| crystal | symmetry | case | experiment | functional | remark | result |
|---|---|---|---|---|---|---|
| orthorhombic CO2 | Pnma | 0.5 GPa | - | r²SCAN+D3(BJ) | - | electron effective mass 0.78 m_e |
| triclinic C20H14N2O8 | P-1 | 4 GPa | C20H14N2O8 (P-1): a = 10.261, b = 12.294, c = 3.775 Å (single crystal, 296 K, single-crystal diffraction, on the paper's own axes) | r²SCAN+D3(BJ) | - | lattice constant a 3.377 Å; lattice constant b 9.773 Å; lattice constant c 11.50 Å; density 1.906 g/cm³; mean distance to the nearest neighbour 1.139 Å; longest distance from O to its first shell of neighbours 1.247 Å |
| tetragonal TiPtO4 | P-421m | - | - | DFT-LDA | doubtful: it includes the strain energy of another functional's geometry | energy relative to the P2/m order 7.963 meV/atom |
| monoclinic Mo5Cr | C2/m | -0.5% uniaxial deformation along [010] | - | r2SCAN meta-GGA | - | longest distance from Cr to its first shell of neighbours 2.667 Å; mean transverse strain 0.124 % |